When HfTi2Te6 (#162) is calculated with r²SCAN+D3(BJ), the volume is 28 Å³ per atom.
We ran PET-OMat-S (machine-learned potential) on Y2CoGe (#38) and found that its volume is 22 Å³ per atom.
We ran r²SCAN on Sc3HfSb2C2 (P3m1) and found that its volume is 18 Å³ per atom.
We ran PET-OMat-S (machine-learned potential) on TiTaNi2Al4 (#25) (-2% [001] uniaxial strain) (remark: doubtful: it relaxed to a cell whose proportions differ from the given one's by over 8%) and found that its volume is 15 Å³ per atom.
When HfZrV10 (C2/m) (-1.6% biaxial strain in the (001) plane) is calculated with MACE-MPA-0 (machine-learned potential), the volume is 15 Å³ per atom.
When PdAgNiSn2 (P3m1) is calculated with r²SCAN, the volume is 18 Å³ per atom.
When Ge2Sc2Se5 (#160) is calculated with rVV10, the volume is 25 Å³ per atom.
When PtCuAsS2 (#36) is calculated with GGA-PBEsol, the volume is 17 Å³ per atom. As measured, it has a volume of 17.45 Å³/atom (diffraction).